Within r2SCAN+rVV10, ordered WSe$_{0.25}$S$_{1.75}$ in No. 8 ((100)-plane biaxial strain: -1%) is found to have a hole effective mass m$_{h}$* harmonically averaged over directions of 0.719 m_0.
In the lab, AlAs (F-43m) shows a volume of 22.67 Å³/atom (diffraction). AlAs was studied in PBEsol, where its cell volume per atom equals 23.4 Å^3/atom.
KYS$_{2}$ in No. 166 (under uniaxial strain of +3% in the [1$\bar{1}$00] direction, other dimensions fixed) was studied in HSE06@PBE, where its theoretical minimum direct energy gap equals 4.206 eV.
YSc6AlN8 in C2/m (-0.8% uniaxial strain along [001]) was studied in PBE, where its a-axis lattice constant equals 10.12 Å, its b-axis lattice constant equals 4.574 Å, its c lattice constant equals 8.907 Å, its volumetric mass density equals 4.460 g/cm³, its mean nearest-neighbour distance equals 2.175 Å and its shortest center-to-vertex distance in the Sc coordination polyhedron equals 2.161 Å.
Sb$_{2}$CO$_{5}$ in No. 44 (external pressure of 1.5 GPa) was studied in LDA, where its average electron effective mass equals 0.53 m_0.
Within LDA, TiTa$_{3}$Mo$_{4}$ in No. 35 (biaxially strained by +1% in the (010) plane, cell otherwise fixed) is found to have a N(E) within ~0.2 eV of E$_{F}$ of 0.962 states/eV per atom.
As measured, PbF2 (Fm-3m) has a band gap of 5.84 eV (298 K, reflectance). β-PbF$_{2}$ was studied in HSE06@PBE, where its theoretical band-gap energy equals 5.63 eV.
Within r2SCAN, PbSrTi$_{2}$O$_{6}$ in No. 123 (external pressure of 5 GPa) is found to have a volumetric strain of -2.461 %.
Within PBE, SnC in No. 194 (lattice parameters set to TiC values) is found to have a N(E) within ~0.2 eV of E$_{F}$ of 0.158 states/eV per atom and a ⟨v$_{F}$⟩ of 5.296 10⁵ m/s.
AlTaO$_{4}$ in No. 115 (external pressure of 3 GPa) was studied in PBEsol, where its volumetric strain equals -1.450 %.
Within PBEsol, MnFeCo$_{3}$Ni$_{3}$ in No. 99 (under uniaxial strain of +4.5% in the [001] direction, other dimensions fixed) is found to have a mean nearest-neighbour distance of 2.462 Å, a shortest center-to-vertex distance in the Mn coordination polyhedron of 2.462 Å and a first-shell Mn bond distance (max.) of 2.539 Å.
Within PBE, Pt$_{2}$Ni$_{2}$Ga$_{3}$Al$_{3}$ in No. 6 ((001)-plane biaxial strain: +1.5%) is found to have a first-shell Ni bond distance (max.) of 2.924 Å and an ε$_{⊥}$ (normal to the (001) plane) of -1.233 %.
When GaAs (F-43m) is measured, the C44 is 59.4 GPa (at room temperature, on a single crystal). When unstrained GaAs (F-43m) is measured, the shear modulus is 46.6 GPa, the Young's modulus is 117 GPa and the C11 is 118.8 GPa (single crystal, 293 K, ultrasonic). When unstrained GaAs (sphalerite, F-43m) is measured, the Poisson's ratio is 0.29. When unstrained GaAs (zincblende, F-43m) is measured, the C12 is 53.8 GPa (300 K, recommended value). GaAs (lattice parameters set to GaP values) was studied in MACE-MPA-0+D3(BJ) (machine-learned potential), where its arithmetic mean of the Voigt and Reuss shear moduli equals 33.94 GPa, its E$_{VRH}$ equals 92.91 GPa, its C11 equals 141.0 GPa, its C12 equals 106.5 GPa, its C44 equals 53.22 GPa and its Poisson's ratio (Hill) equals 0.369.
Bi$_{2}$O$_{2}$BrI in No. 99 was studied in B3LYP, where its theoretical minimum direct energy gap equals 3.271 eV.
tetragonal Tl$_{2}$Ba$_{2}$CuO$_{6}$ was studied in r2SCAN, where its N(E) within ~0.4 eV of E$_{F}$ equals 0.114 states/eV per atom.
RbMnTe$_{2}$ in No. 119 ((001)-plane biaxial strain: +1.5%) was studied in PBEsol, where its N(E) within ~0.2 eV of E$_{F}$ equals 0.432 states/eV per atom, its ⟨v$_{F}$⟩ equals 3.786 10⁵ m/s, its spin polarisation in the vicinity of the Fermi level equals 99.89 %, its largest atomic spin magnetic moment equals 3.745 μB and its average in-plane normal stress (+ tensile, − compressive) equals 0.222 GPa.
Within r2SCAN, ordered Cd$_{0.5}$Zn$_{0.5}$Te in No. 156 ((0001)-plane biaxial strain: +3%) (remark: without LO-TO splitting) is found to have a highest Γ-point phonon frequency of 168 cm⁻¹.
SnZnSSe in No. 187 was studied in rev-vdW-DF2, where its cell volume per atom equals 29.8 Å^3/atom.
Within r2SCAN, MgLi$_{2}$ in No. 227 is found to have a lowest optical-branch frequency at the BZ center (negative for an imaginary mode) of 73.05 cm⁻¹.
ordered Sn$_{0.25}$Si$_{0.25}$Ge$_{0.5}$ in No. 25 was studied in LDA, where its ΔH$_{f}$ equals 0.24 eV per atom.
CdI2-type HfSe$_{2}$ (uniaxial [11$\bar{2}$0] strain of +1.6%) was studied in PBE+D3(BJ), where its cell volume per atom equals 24.4 Å^3/atom.
Within PBE, HfZr$_{2}$SiO$_{8}$ in No. 82 (external pressure of 5 GPa) is found to have a theoretical minimum direct energy gap of 4.236 eV.
Ti$_{2}$TaAg$_{3}$ in No. 123 was studied in SevenNet-l3i5 (machine-learned potential), where its bulk elastic modulus equals 136 GPa.
Ba$_{2}$LiScO$_{4}$ in No. 123 was studied in PBEsol, where its hole effective mass m$_{h}$* harmonically averaged over directions equals 0.924 m_0.
Ti$_{2}$CuAl in No. 47 ([001], [100] shear strain component = +4.5%) was studied in PBE, where its N(E) within ~0.2 eV of E$_{F}$ equals 1.021 states/eV per atom, its energy relative to the unstrained structure equals 4.087 meV atom⁻¹ and its τ$_{shear}$ equals 1.879 GPa.
Within PBE, MgCoNi$_{2}$C in No. 123 ([100], [001] shear strain component = +1.5%) (remark: doubtful: it includes the strain energy of another functional's geometry) is found to have an energy relative to the unstrained structure of 0.677 meV atom⁻¹.
Within RPBE, γ-TaNO (uniaxial [100] strain of -1.6%) (remark: doubtful) is found to have a hole effective mass m$_{h}$* harmonically averaged over directions of 1.113 m_0.
Within PET-OMat-S (machine-learned potential), Hg8S7Se in P3m1 (remark: without LO-TO splitting) is found to have a highest Γ-point phonon frequency of 265 cm⁻¹.
Si5GeN8 in Pm (+3% biaxial strain in the (001) plane) was studied in PBE0@PBE, where its theoretical minimum direct energy gap equals 5.957 eV.
In experiments on Mo6SnS8 (R-3), the volume is 18.43 Å³/atom (diffraction). Within PET-MAD-S 1.6 (machine-learned potential), Chevrel-phase Mo$_{6}$SnS$_{8}$ is found to have a cell volume per atom of 18.9 Å^3/atom.
BiAlO$_{3}$ in No. 160 was studied in PBE+D3(BJ) (remark: without LO-TO splitting), where its highest Γ-point phonon frequency equals 661 cm⁻¹.
Na$_{2}$Zn$_{2}$CSe in No. 99 (uniaxial [001] strain of +1.2%) was studied in RPBE+D3, where its hole effective mass m$_{h}$* harmonically averaged over directions equals 0.723 m_0.